Formula; Space group; System; Theory; Remark; Result; experiment
CuAu-type NiPt; -; +2.4% biaxial strain in the (100) plane, other dimensions held; r2SCAN-L; -; calculated band-gap energy 0.0 eV; unstrained Pt0.5Ni0.5 (alloy, disordered fcc, Fm-3m): band gap 0 eV (a metal, no gap)
ordered MoOI0.5Cl3.5; P1, triclinic; +0.75% biaxial strain in the (100) plane; r2SCAN+rVV10; -; "maximum first-shell bond length around oxygen 1.699 angstrom; lattice strain Δd/d0 of the (100) planes -0.292 %"; -
Mn3NP; Cmcm, orthorhombic; -; DFT (PBEsol); -; lowest q = 0 optical phonon frequency ν_opt (minus sign if imaginary) 128.1 cm-1; -
C10H8Br2Cl2N2Pt; P-1, triclinic; at 2 GPa; r2SCAN+D3(BJ); without LO-TO splitting; top zone-centre optical mode 3229 cm-1; -
RbMnBi; P4/nmm, tetragonal; -; BEEF-vdW; -; atomic volume 35 Å³/atom; -
CsUAuS3; Cmcm, orthorhombic; -; TM; -; total magnetic moment per atom 0.3 μB per atom; -
B8 aluminium arsenide; -; -1% biaxial strain in the (0001) plane; GFN1-xTB (tight binding); doubtful: it relaxed to a cell whose proportions differ from the given one's by over 8%; atomic volume 17 Å³/atom; unstrained AlAs (F-43m): volume 22.67 Å³/atom (diffraction)
LuGe3; Cmcm; -; PET-MAD-S 1.6 (machine-learned potential); without LO-TO splitting; top zone-centre optical mode 236 cm-1; -